{"formula": "tin(II) oxalate (SnC2O4)", "sg": "C2/c", "xc": "r²SCAN+rVV10", "pressure derivative of the highest mode frequency [cm-1/GPa]": -1.0, "Gruneisen parameter of the highest phonon mode": -0.01, "lowest mode Grüneisen parameter γi, excluding modes below 50 cm-1": -0.1, "bulk modulus [GPa]": 19}
{"formula": "X2 phase YSO", "xc": "r²SCAN", "pressure derivative of the highest mode frequency [cm-1/GPa]": 7.4, "Gruneisen parameter of the highest phonon mode": 0.72, "bulk modulus [GPa]": 97, "measured": "bulk modulus = 108 GPa (polycrystal, impulse excitation)"}
{"formula": "CoSn3", "sg": "Cmce", "xc": "r²SCAN", "pressure derivative of the highest mode frequency [cm-1/GPa]": 6.9, "Gruneisen parameter of the highest phonon mode": 1.55, "bulk modulus [GPa]": 47}
{"formula": "calcium orthotellurate (Ca3TeO6)", "sg": "P21/c", "xc": "r²SCAN", "pressure derivative of the highest mode frequency [cm-1/GPa]": 5.6, "Gruneisen parameter of the highest phonon mode": 0.98, "lowest mode Grüneisen parameter γi, excluding modes below 50 cm-1": 0.3, "bulk modulus [GPa]": 125}
{"formula": "GdCu4Ag", "sg": "F-43m", "xc": "r²SCAN", "pressure derivative of the highest mode frequency [cm-1/GPa]": 5.5, "Gruneisen parameter of the highest phonon mode": 2.37, "lowest mode Grüneisen parameter γi, excluding modes below 50 cm-1": 1.0, "bulk modulus [GPa]": 117}
{"formula": "stannite Cu2ZnSiTe4", "sg": "I-42m", "xc": "r²SCAN+rVV10", "pressure derivative of the highest mode frequency [cm-1/GPa]": 6.7, "Gruneisen parameter of the highest phonon mode": 1.15, "lowest mode Grüneisen parameter γi, excluding modes below 50 cm-1": -1.5, "bulk modulus [GPa]": 60}
{"formula": "T′-La2CuO4", "sg": "I4/mmm", "xc": "r²SCAN", "pressure derivative of the highest mode frequency [cm-1/GPa]": 3.4, "Gruneisen parameter of the highest phonon mode": 0.94, "lowest mode Grüneisen parameter γi, excluding modes below 50 cm-1": 0.94, "bulk modulus [GPa]": 138, "measured": "La2CuO4 (Cmce): bulk modulus = 113 GPa (single crystal, 297 K, from the measured stiffnesses, resonant ultrasound)"}
{"formula": "NaBaPdH3", "sg": "P63/mmc", "xc": "r²SCAN", "pressure derivative of the highest mode frequency [cm-1/GPa]": 25.0, "Gruneisen parameter of the highest phonon mode": 0.61, "lowest mode Grüneisen parameter γi, excluding modes below 50 cm-1": 0.1, "bulk modulus [GPa]": 38}
{"formula": "CaF2-type cobalt disilicide", "xc": "r²SCAN", "pressure derivative of the highest mode frequency [cm-1/GPa]": 3.4, "Gruneisen parameter of the highest phonon mode": 1.94, "lowest mode Grüneisen parameter γi, excluding modes below 50 cm-1": 1.94, "bulk modulus [GPa]": 197, "measured": "CoSi2 (Fm-3m): bulk modulus = 158 GPa (298 K, 660 Å film on Si(100), from fitted C11 and C12, Brillouin scattering)"}
{"formula": "testibiopalladite (PdSbTe)", "xc": "r²SCAN", "pressure derivative of the highest mode frequency [cm-1/GPa]": 4.3, "Gruneisen parameter of the highest phonon mode": 2.13, "lowest mode Grüneisen parameter γi, excluding modes below 50 cm-1": 0.0, "bulk modulus [GPa]": 85}
{"formula": "MnP-type cobalt arsenide", "xc": "r²SCAN", "pressure derivative of the highest mode frequency [cm-1/GPa]": 3.2, "Gruneisen parameter of the highest phonon mode": 1.71, "lowest mode Grüneisen parameter γi, excluding modes below 50 cm-1": 0.8, "bulk modulus [GPa]": 159, "measured": "bulk modulus = 123 GPa (MnP-type orthorhombic, high-pressure diffraction)"}
{"formula": "Mg2CdTe3", "sg": "Cc", "xc": "r²SCAN+rVV10", "pressure derivative of the highest mode frequency [cm-1/GPa]": 9.2, "Gruneisen parameter of the highest phonon mode": 1.36, "lowest mode Grüneisen parameter γi, excluding modes below 50 cm-1": -1.6, "bulk modulus [GPa]": 40}
{"formula": "wurtsalt ZnZrN2", "sg": "P3m1", "xc": "r²SCAN", "pressure derivative of the highest mode frequency [cm-1/GPa]": 4.9, "Gruneisen parameter of the highest phonon mode": 1.37, "lowest mode Grüneisen parameter γi, excluding modes below 50 cm-1": 1.34, "bulk modulus [GPa]": 193}
{"formula": "La3B2N4", "sg": "Immm", "xc": "r²SCAN", "pressure derivative of the highest mode frequency [cm-1/GPa]": 4.5, "Gruneisen parameter of the highest phonon mode": 0.60, "lowest mode Grüneisen parameter γi, excluding modes below 50 cm-1": 0.29, "bulk modulus [GPa]": 142}
{"formula": "Cu4NiSi2S7", "sg": "P1", "xc": "r²SCAN", "pressure derivative of the highest mode frequency [cm-1/GPa]": 6.0, "Gruneisen parameter of the highest phonon mode": 0.99, "lowest mode Grüneisen parameter γi, excluding modes below 50 cm-1": 0.0, "bulk modulus [GPa]": 88}
{"formula": "GaZr4N3", "sg": "P63/mmc", "xc": "r²SCAN", "pressure derivative of the highest mode frequency [cm-1/GPa]": 3.8, "Gruneisen parameter of the highest phonon mode": 1.38, "lowest mode Grüneisen parameter γi, excluding modes below 50 cm-1": 1.08, "bulk modulus [GPa]": 193}